Computed values

- Zr<sub>4</sub>PbC<sub>2</sub> (#63): r2SCAN+rVV10 bulk modulus 156 GPa
- Ba<sub>2</sub>PdSi (#160): r2SCAN+rVV10 formation energy -0.58 eV/atom
- Zn2AlO2N (Cmc21): r2SCAN formation energy -1.70 eV/atom
- Y<sub>4</sub>AlSe<sub>3</sub> (#221): r2SCAN atomic volume 24.8 A^3/atom
- AgAlTeSe (Cc): DD-r2SCANH with spin-orbit coupling theoretical band gap E<sub>g</sub> 2.41 eV
- Ca3Au2Bi2 (Immm), (001) surface: r2SCAN work function 3.18 eV
- Ti<sub>2</sub>Ni (#227): LDA bulk modulus 167 GPa
- Pd<sub>8</sub>Ge<sub>2</sub>Sb (#12): r2SCAN formation energy -0.45 eV/atom
- G-phase Sc<sub>6</sub>Ni<sub>16</sub>Ge<sub>7</sub>: r2SCAN modulus of rigidity (G) 77 GPa, elastic modulus 199 GPa
- AgZnGaS<sub>3</sub> (#8): the study of doping limits (r2SCAN, against HSE06's band edges) E<sub>CBM</sub> − E<sub>pin</sub> for n-type doping 0.533 eV, p-type doping limit relative to the valence band maximum 0.07 eV
- beta-K2SO4-type Rb<sub>2</sub>MoO<sub>4</sub>: HSE06 formation energy -2.10 eV/atom [measured: Rb2MoO4 (C2/m): formation enthalpy -1493.7 kJ/mol]
- Sr<sub>2</sub>Mg<sub>2</sub>P<sub>3</sub> (#12): r2SCAN magnetic moment per atom 0.00 Bohr magnetons per atom
- CdAlAsSe (#160), Cu-on-Cd substitution (Cu<sub>Cd</sub>): the study of a defect (r2SCAN+rVV10, against HSE06's band edges, with one trapped carrier's self-interaction removed) E<sub>f</sub>(defect) at E<sub>F</sub> = (E<sub>V</sub> + E<sub>C</sub>)/2 for the most favorable chemical potentials 0.58 eV
- Ca<sub>3</sub>FeRhO<sub>6</sub> (#167): r2SCAN atomic volume 11.8 A^3/atom [measured: volume 11.94 Å³/atom (diffraction)]
- Ni<sub>2</sub>Pd (#141): r2SCAN atomic volume 12.2 A^3/atom
- LiTi2S4 (C2/m): r2SCAN atomic volume 18.1 A^3/atom